At the r2SCAN+rVV10 level, rock-salt lanthanum monotelluride ((110) in-plane biaxial strain of -1.5%) shows a density of states within about 0.2 eV of the Fermi energy of 0.657 states/eV per atom and an avg. Fermi velocity vF of 6.737 10⁵ m/s. According to optB88-vdW, Re2STe3 (P3m1) has a density of states within about 0.2 eV of the Fermi energy of 1.092 states/eV per atom. At the DFT (PBEsol) level, CaPd5 (#191) (strained +0.75% in shear between [11-20] and [0001]) shows a density of states within about 0.2 eV of the Fermi energy of 0.849 states/eV per atom, an E_strained − E_unstrained of 0.182 meV atom⁻¹ and a shear stress component of 0.441 GPa. At the DFT (PBE) level, NaSb (#194) (wurtzite starting geometry) shows a density of states within about 0.2 eV of the Fermi energy of 0.705 states/eV per atom. At the PBE+D3(BJ) level, ScSbSeTe2 (R3m) (remark: doubtful) shows a density of states within about 0.2 eV of the Fermi energy of 0.020 states/eV per atom. At the r2SCAN meta-GGA level, ordered CdSe0.2Te0.8 (#139) shows a density of states within about 0.2 eV of the Fermi energy of 0.363 states/eV per atom. At the DFT (PBE) level, MoCoGe (#189) shows a density of states within about 0.2 eV of the Fermi energy of 0.868 states/eV per atom, a spin polarization near the Fermi level of -18.70 % and a largest single-site spin moment (m_max) of 0.898 Bohr magnetons. At the r2SCAN+D3(BJ) level, NbWS4 (#8) (-4.5% uniaxial deformation along [010]) shows a density of states within about 0.2 eV of the Fermi energy of 0.456 states/eV per atom, an E_strained − E_unstrained of 27.90 meV atom⁻¹ and a stress along the uniaxial loading direction (positive for tension) of -10.92 GPa. According to DFT (PBEsol), ordered NiGe0.5Si0.5 (#31) has a density of states within about 0.2 eV of the Fermi energy of 0.286 states/eV per atom. At the WC level, MnFeCo6 (P4/mmm) shows a density of states within about 0.2 eV of the Fermi energy of 1.678 states/eV per atom, a spin polarization near the Fermi level of 36.91 % and a largest single-site spin moment (m_max) of 2.349 Bohr magnetons. At the rev-vdW-DF2 level, FeNbSe4 (#187) (+1.5% uniaxial deformation along [11-20], cell otherwise fixed) shows a density of states within about 0.2 eV of the Fermi energy of 0.736 states/eV per atom, a spin polarization near the Fermi level of -16.45 %, a largest single-site spin moment (m_max) of 1.605 Bohr magnetons, an E_strained − E_unstrained of 1.700 meV atom⁻¹ and a stress along the uniaxial loading direction (positive for tension) of 1.883 GPa. At the r2SCAN meta-GGA level, Mn2As (dimanganese arsenide) (#129) shows a density of states within about 0.2 eV of the Fermi energy of 0.521 states/eV per atom, a spin polarization near the Fermi level of -11.46 % and a largest single-site spin moment (m_max) of 3.963 Bohr magnetons. Measurements on Mn2As (P4/nmm) find an ordered moment of 3.5 μB (for Mn, neutron powder diffraction). At the DFT (PBE) level, WSi3C4 (#156) shows a density of states within about 0.2 eV of the Fermi energy of 0.228 states/eV per atom. According to revPBE, Pt2SSeTe2 (P3m1) has a density of states within about 0.2 eV of the Fermi energy of 0.299 states/eV per atom. According to DFT (PBEsol), MnFeCoNi5 (Pmm2) has a density of states within about 0.2 eV of the Fermi energy of 0.836 states/eV per atom, a spin polarization near the Fermi level of -14.18 % and a largest single-site spin moment (m_max) of 3.094 Bohr magnetons. According to r2SCAN meta-GGA, TiCoSi (#189) (+1% (0001) biaxial strain, out-of-plane dimension fixed) has a density of states within about 0.2 eV of the Fermi energy of 0.683 states/eV per atom, an E_strained − E_unstrained of 3.586 meV atom⁻¹ and an avg. in-plane stress (+ = tension) of 4.373 GPa. At the DFT (PBEsol) level, Sr2TiNbO6 (P4/mmm) (+1.5% biaxial strain in the (001) plane) shows a density of states within about 0.2 eV of the Fermi energy of 0.216 states/eV per atom, an E_strained − E_unstrained of 6.822 meV atom⁻¹ and an avg. in-plane stress (+ = tension) of 5.623 GPa. At the r2SCAN meta-GGA level, Ru2PtNi (#10) shows a density of states within about 0.2 eV of the Fermi energy of 1.446 states/eV per atom and an avg. Fermi velocity vF of 3.177 10⁵ m/s. At the DFT (PBEsol) level, Be2NiCo (#225) shows a density of states within about 0.2 eV of the Fermi energy of 0.368 states/eV per atom and an avg. Fermi velocity vF of 4.952 10⁵ m/s. At the DFT-LDA level, NiFe (#221) shows a density of states within about 0.2 eV of the Fermi energy of 1.734 states/eV per atom, an avg. Fermi velocity vF of 2.412 10⁵ m/s, a spin polarization near the Fermi level of -79.60 % and a largest single-site spin moment (m_max) of 2.694 Bohr magnetons. Experimentally, Fe0.5Ni0.5 (alloy, Fm-3m) has an ordered moment of 2.6 μB (for Fe, neutron diffraction and magnetometry). At the DFT-LDA level, CsS2 (I4/mmm) shows a density of states within about 0.2 eV of the Fermi energy of 1.189 states/eV per atom and an avg. Fermi velocity vF of 2.443 10⁵ m/s. At the DFT (PBEsol) level, Ga2AlN2As (#156) (+1.2% uniaxial deformation along [11-20]) shows a density of states within about 0.2 eV of the Fermi energy of 0.161 states/eV per atom, an E_strained − E_unstrained of 1.012 meV atom⁻¹ and a stress along the uniaxial loading direction (positive for tension) of 1.271 GPa. According to PW91, RuSb4 (#14) has a density of states within about 0.2 eV of the Fermi energy of 0.431 states/eV per atom. According to DFT (PBEsol), a sheet of TaNbS2Se2 (+2% uniaxial strain along a shortest lattice vector, other dimensions held) has a density of states within about 0.2 eV of the Fermi energy of 0.516 states/eV per atom, an E_strained − E_unstrained of 3.176 meV atom⁻¹ and a σ2D (uniaxial, tensile positive) of 1.588 N/m.